PBE predicts that GaAl2P3 [Cc] (+3.6% biaxial strain in the (010) plane) has a longest Ga–neighbour distance in the first coordination sphere of 2.459 angstrom and a lattice strain perpendicular to the (010) planes of -1.739 %.
TASK predicts that SnGeC2 [Cm] (+0.5% biaxial strain in the (001) plane) has an electron effective mass of 0.18 m_0.
PBEsol gives AlWMo [I4mm] a density of states within about 0.2 eV of the Fermi energy of 0.766 states/eV per atom, an average electron speed at the Fermi level of 3.547 10⁵ m/s, a GH of 98.70 GPa, a Young's modulus E in the Hill approximation of 256.8 GPa, an elastic constant C11 of 343.4 GPa and an elastic constant C12 of 165.0 GPa.
r2SCAN0 gives Cd2Hg2ZnSe5 [Imm2] (on the lattice of Cd2Hg2ZnS5) a calculated band gap of 2.06 eV.
SevenNet-l3i5 (machine-learned potential) predicts that AgCuF2 [P4/mmm] has an enthalpy of formation of -0.88 eV atom⁻¹.
PBEsol gives barium aluminum tantalate [Fm-3m] (remark: without LO-TO splitting) a highest optical phonon frequency at Γ of 782 cm^-1.
In the lab, unstrained Li2O (antifluorite, Fm-3m) shows a highest zone-centre phonon of 520 cm⁻¹ (powder, Raman spectroscopy). PBEsol predicts that lithium oxide [Fm-3m] (+3.6% biaxial strain in the (110) plane, other dimensions held) (remark: without LO-TO splitting) has a highest optical phonon frequency at Γ of 520 cm^-1.
SCAN predicts that europium(II) hydride [Pnma] (+0.75% biaxial strain in the (001) plane) has a magnetic moment of 2.33 Bohr magnetons per atom.
revPBE predicts that AlAg [R-3m] has a density of states within about 0.2 eV of the Fermi energy of 0.347 states/eV per atom, an average electron speed at the Fermi level of 10.30 10⁵ m/s, a direction-averaged Drude plasma frequency of 8.410 eV, a Drude plasma frequency for light polarized in the basal plane of 8.980 eV, a Drude ħω_p (c-axis component) of 7.137 eV and a ⟨ρλ⟩ (orientational average) of 8.229 10⁻¹⁶ Ω m².
SevenNet-0 (machine-learned potential) predicts that In2PAs [P3m1] has an elastic constant C44 of 20.10 GPa, a Hill-averaged Poisson ratio of 0.306, a Vickers hardness (empirical model) of 3.366 GPa, a longitudinal sound velocity vl (polycrystalline) of 3.994 km/s, a polycrystalline transverse sound velocity of 2.112 km/s and a Debye temperature from elastic wave velocities of 231.8 K.
Experimentally, unstrained MgSiO3 (enstatite, Pbca) has a band gap of 8.8 eV (300 K, normal-incidence specular reflectance). HSE06@PBE predicts that bridgmanite (magnesium metasilicate) [Pnma] (-0.75% uniaxial strain along [100]) has a calculated band gap of 7.93 eV.
PBEsol predicts that Hg2Cd4Se3Te3 [P3m1] (on the lattice of Hg2Zn4Se3Te3) has an average nearest-neighbor distance ⟨dNN⟩ of 2.579 angstrom and a mean distance between the cadmium site and the 4 closest atoms of 2.596 angstrom.
PBE+D3 predicts that Al2AsSb [R3m] (-0.8% biaxial strain in the (0001) plane) has a hole eff. mass (directional harmonic avg.) of 0.185 m_0 and a mean in-plane stress (negative in compression) of -1.055 GPa.
PBE+D3(BJ) gives HgZn2Sn [F-43m] (at 2 GPa) an average electron speed at the Fermi level of 11.59 10⁵ m/s.
PBE gives VNCl [Cmmm] (at 4 GPa) a volume per atom of 13.4 A^3/atom.
HSE06@PBE gives KLiBi2O6 [R32] a calculated band gap of 0.89 eV.
PBEsol gives Sr2HfZrO6 [P4/mmm] a lowest zone-center optical phonon frequency (negative if imaginary) of -62.94 cm^-1, an orientationally averaged electronic relative permittivity εr,∞ of 4.535, an orientationally averaged refractive index in the long-wavelength limit of 2.130 and a signed birefringence (nε − nω) of -0.001.
Measurements on Mo2Se3Te (alloy, P63/mmc) find an optical gap of 1.42 eV (1 layer, photoluminescence peak). HSE06@PBE gives Mo2Se3Te [P3m1] (+2.4% biaxial strain in the (0001) plane) a calculated band gap of 0.62 eV.
PET-OMat-S (machine-learned potential) gives In2AsAl2N5 [R3m] (remark: without LO-TO splitting) a highest optical phonon frequency at Γ of 699 cm^-1.
PBEsol predicts that PtPdSi [Pm] (+0.75% biaxial strain in the (001) plane) has a volume per atom of 14.2 A^3/atom.
PET-OMat-S (machine-learned potential) predicts that InBNAs [R3m] has a bulk modulus B of 110 GPa.
Experiment gives CdSnAs2 (I-42d) a Young's modulus of 75 GPa. LDA gives chalcopyrite cadmium tin arsenide (remark: doubtful) a GH of 26.54 GPa, a Young's modulus E in the Hill approximation of 69.21 GPa, an elastic constant C11 of 83.02 GPa, an elastic constant C12 of 47.47 GPa, an elastic constant C13 of 47.00 GPa and an elastic constant C33 of 80.57 GPa.
Stillinger-Weber (force field) gives CdHgSTe [Pmm2] (-0.5% biaxial strain in the (001) plane) an energy difference ΔE with respect to the unstrained lattice of 0.266 meV per atom and a mean in-plane stress (negative in compression) of -0.285 GPa.
PBEsol predicts that YScGaN3 [Cm] (on the lattice of YScInN3) has an average nearest-neighbor distance ⟨dNN⟩ of 2.156 angstrom and a mean distance between the gallium site and the 6 closest atoms of 2.322 angstrom.